{"formula": "B1 plutonium monosulphide", "xc": "PBEsol", "a [Å]": 5.507, "observed": "a = 5.536 Å (300 K)"}
{"formula": "Ti2MoSb", "sg": "P4/mmm, no. 123", "xc": "r2SCAN", "a [Å]": 3.444, "lattice constant c [Å]": 5.823, "ρ_calc [g/cm^3]": 7.537, "mean nearest-neighbour (NN) spacing [Å]": 2.798, "smallest interatomic separation [Å]": 2.757}
{"formula": "V3Cr2Al", "sg": "P4/mmm, no. 123", "xc": "r2SCAN", "a [Å]": 2.970, "lattice constant c [Å]": 8.748, "ρ_calc [g/cm^3]": 6.107, "mean nearest-neighbour (NN) spacing [Å]": 2.505, "mean separation ⟨d⟩ between chromium and its 8 closest neighbors [Å]": 2.509}
{"formula": "Nb", "sg": "P63/mmc", "case": "Ta substituting for Nb (16-fold site), 1 in 36", "xc": "r2SCAN", "a [Å]": 5.476, "lattice constant c [Å]": 8.645, "mean distance between the dopant and its 16 nearest neighbours [Å]": 3.201, "volumetric strain based on volume per atom [%]": -0.086}
{"formula": "AlB2-type ytterbium diboride", "case": "gallium on the boron site, 1 of 36 replaced", "xc": "r2SCAN", "a [Å]": 3.252, "lattice constant c [Å]": 3.863, "mean distance between the dopant and its 3 nearest neighbours [Å]": 2.102, "volumetric strain based on volume per atom [%]": 2.128}
{"formula": "Sn3Ge3Si", "sg": "Cm", "case": "N substituting for Ge (site 3 of 6), 16.7% N", "xc": "r2SCAN", "a [Å]": 13.56, "lattice constant b [Å]": 4.324, "lattice constant c [Å]": 12.33, "mean distance between the dopant and its 4 nearest neighbours [Å]": 2.224, "volumetric strain based on volume per atom [%]": -6.144}
{"formula": "Ag2CdSnS2Se2", "sg": "C2, no. 5", "case": "phosphorus on the selenium site, 1 of 8 replaced", "xc": "r2SCAN", "a [Å]": 13.50, "lattice constant b [Å]": 5.817, "lattice constant c [Å]": 5.839, "mean distance between the dopant and its 4 nearest neighbours [Å]": 2.459, "volumetric strain based on volume per atom [%]": -1.098}
{"formula": "Ta2GaC MAX phase", "case": "lithium on the gallium site, 1 of 8 replaced", "xc": "r2SCAN", "a [Å]": 3.101, "lattice constant c [Å]": 13.65, "mean distance between the dopant and its 12 nearest neighbours [Å]": 2.971, "volumetric strain based on volume per atom [%]": 0.278}
{"formula": "Te3Se4", "sg": "C2/m, no. 12", "xc": "r²SCAN+D3(BJ)", "a [Å]": 12.75, "lattice constant b [Å]": 3.869, "lattice constant c [Å]": 9.327}
{"formula": "scheelite-type barium tungsten oxide", "sg": "I4_1/a, no. 88", "case": "iridium on the tungsten site, 1 of 4 replaced", "xc": "r2SCAN", "a [Å]": 5.652, "lattice constant c [Å]": 12.72, "mean distance between the dopant and its 4 nearest neighbours [Å]": 1.817, "volumetric strain based on volume per atom [%]": 0.419}
{"formula": "LaAu4Ag2", "sg": "I4/mmm, no. 139", "xc": "r2SCAN", "a [Å]": 7.244, "lattice constant c [Å]": 5.400, "ρ_calc [g/cm^3]": 13.39, "mean nearest-neighbour (NN) spacing [Å]": 2.836, "mean separation ⟨d⟩ between lanthanum and its 12 closest neighbors [Å]": 3.281}
{"formula": "OsOBr2", "sg": "Immm, no. 71", "xc": "r²SCAN+D3(BJ)", "a [Å]": 3.771, "lattice constant b [Å]": 3.714, "lattice constant c [Å]": 11.97, "ρ_calc [g/cm^3]": 7.252, "mean nearest-neighbour (NN) spacing [Å]": 2.197, "mean separation ⟨d⟩ between bromine and its 2 closest neighbors [Å]": 2.536}
{"formula": "Li4BaBi2", "sg": "R-3m, no. 166", "xc": "HSE06", "a [Å]": 4.851, "lattice constant c [Å]": 26.69, "ρ_calc [g/cm^3]": 5.340, "mean nearest-neighbour (NN) spacing [Å]": 2.958, "smallest interatomic separation [Å]": 2.823}
{"formula": "In2SeS4", "sg": "I4/m, no. 87", "xc": "HSE06", "a [Å]": 7.193, "lattice constant c [Å]": 6.813, "ρ_calc [g/cm^3]": 4.115, "mean nearest-neighbour (NN) spacing [Å]": 2.495, "mean separation ⟨d⟩ between selenium and its 4 closest neighbors [Å]": 2.517}
{"formula": "calcium thiosilicate (Ca2SiS4)", "sg": "Ama2, no. 40", "xc": "HSE06", "a [Å]": 9.468, "lattice constant b [Å]": 9.876, "lattice constant c [Å]": 6.836}
{"formula": "FrCuF3", "sg": "I4/mcm, no. 140", "case": "gold on the copper site, 1 of 6 replaced", "xc": "r2SCAN", "a [Å]": 6.640, "lattice constant c [Å]": 8.031, "mean distance between the dopant and its 4 nearest neighbours [Å]": 2.099, "volumetric strain based on volume per atom [%]": 2.060}